Computed values

According to DFT (r2SCAN), Be₅Fe (No. 216) (-3% [001] uniaxial strain) has a V/N of 8.3 Å³/atom.

According to DFT (r2SCAN), AlMo₈ (No. 139) has a V/N of 15.5 Å³/atom.

According to WC, La₂Ni₂Ag (No. 65) has a V/N of 21.0 Å³/atom.

According to revTPSS, MnAg₉Au₂ (No. 123) has a V/N of 16.6 Å³/atom.

At the DFT (r2SCAN) level, NbSn (No. 198) shows a V/N of 20.2 Å³/atom.

According to DFT-PBEsol, orthorhombic antiperovskite Sr₃SiO has a V/N of 25.1 Å³/atom. In the lab, it shows a volume of 25.54 Å³/atom (diffraction).

According to DFT (r2SCAN), ZrZn₂Sb (No. 119) has a V/N of 18.6 Å³/atom.

At the PET-MAD-S 1.6 (machine-learned potential) level, Al₄PAsBiSb (No. 6) shows a V/N of 26.1 Å³/atom.

According to rVV10, FeBr₃ (No. 148) has a V/N of 27.1 Å³/atom.

At the r2SCAN+D3(BJ)-ATM level, Zn₃N₂ (No. 164) shows a V/N of 10.8 Å³/atom.

At the PET-OMat-S (machine-learned potential) level, RbOsBr6 (R-3m) (at 1 GPa) shows a V/N of 34.9 Å³/atom.

According to PET-OMat-S (machine-learned potential), HfAu₄Zn (No. 216) has a V/N of 19.0 Å³/atom.